r2SCAN+rVV10 gives Bi2F9 [R-3] an atomic volume of 24.8 Å³ per atom.
DFT (PBE) gives Cs3CrSe3 [P6_3/mcm] an atomic volume of 41.1 Å³ per atom.
DFT (PBE) gives NaAlH4 [C2] an atomic volume of 13.7 Å³ per atom. In experiments on NaAlH4 (I41/a), the volume is 11.92 Å³/atom (diffraction).
r2SCAN+rVV10 predicts that Mn2FeCl7 [P1] has an atomic volume of 21.5 Å³ per atom.
DFT (PBE) gives NdSbTe [I4/mmm] an atomic volume of 30.3 Å³ per atom.
DFT (r2SCAN) gives BaGa2H [P3m1] an atomic volume of 21.6 Å³ per atom.
r2SCAN+rVV10 gives Li5AsTe [P63/mmc] an atomic volume of 18.7 Å³ per atom.
r2SCAN+rVV10 gives ZnAl2Te4 [I-4] an atomic volume of 30.4 Å³ per atom.